Calculated properties

We ran DFT (PBEsol) on Al$_{2}$Cu [I4/mmm] (+1.2% biaxial strain in the (001) plane) and found that its atomic volume is 15 Å^3/atom. In the lab, unstrained Al2Cu (I4/mcm) shows a volume of 14.96 Å³/atom (diffraction).
When 1T-Se$_{2}$Ta (-4.5% biaxial strain in the (0001) plane) is calculated with optB88-vdW, the atomic volume is 21 Å^3/atom. In experiments on unstrained Se2Ta (P63/mmc), the volume is 21.75 Å³/atom (diffraction).
We ran DFT (PBEsol) on chalcopyrite As$_{2}$MgSi [I$\bar{4}$2d] and found that its atomic volume is 23 Å^3/atom.
When GaN$_{4}$Sc$_{3}$ [R$\bar{3}$m] (+1.5% uniaxial strain along [11-20]) is calculated with PET-OMat-S+D3(BJ) (machine-learned potential), the atomic volume is 11 Å^3/atom.
When β-cristobalite O$_{2}$Si [I$\bar{4}$2d] is calculated with MACE-MPA-0+D3(BJ) (machine-learned potential), the atomic volume is 15 Å^3/atom. Experimentally, O2Si (P3121) has a volume of 12.58 Å³/atom (diffraction).
We ran PET-OMat-S (machine-learned potential) on N$_{4}$VZn$_{4}$ [P$\bar{4}$3m] (at 2.5 GPa) and found that its atomic volume is 12 Å^3/atom.
We ran DFT (PBE) on Ga$_{4}$Mn [Im$\bar{3}$m] and found that its atomic volume is 18 Å^3/atom.
We ran DFT (LDA) on Ga3AlSb4 [P3m1] and found that its atomic volume is 28 Å^3/atom.
When α-GaO$_{4}$P [P3$_{1}$21] (+1.2% biaxial strain in the (0001) plane) is calculated with DFT (PBE), the atomic volume is 14 Å^3/atom. Experiment gives unstrained GaO4P (P3121) a volume of 12.60 Å³/atom (173 K, diffraction).
We ran PBE+U on Cs$_{2}$CuF$_{6}$Fe [P$\bar{3}$m1] and found that its atomic volume is 19 Å^3/atom.
We ran MACE-MPA-0 (machine-learned potential) on N$_{3}$TaTiW [P$\bar{6}$2m] and found that its atomic volume is 10 Å^3/atom.
When AlPtW$_{6}$ [Pm$\bar{3}$] is calculated with DFT (r2SCAN), the atomic volume is 15 Å^3/atom.
When I$_{2}$N$_{2}$NbSc [P$\bar{6}$m2] is calculated with MACE-MPA-0 (machine-learned potential) (remark: doubtful: it relaxed to a cell whose proportions differ from the given one's by over 8%), the atomic volume is 21 Å^3/atom.
When Ge5Sn [I-4m2] is calculated with DFT (PBE), the atomic volume is 26 Å^3/atom.
When AlNi$_{2}$Ti [Fm$\bar{3}$m] is calculated with DFT (r2SCAN), the atomic volume is 12 Å^3/atom.
We ran PET-MAD-S 1.6 (machine-learned potential) on AuGaTe$_{2}$ [P3m1] (-1% biaxial strain in the (0001) plane) and found that its atomic volume is 30 Å^3/atom.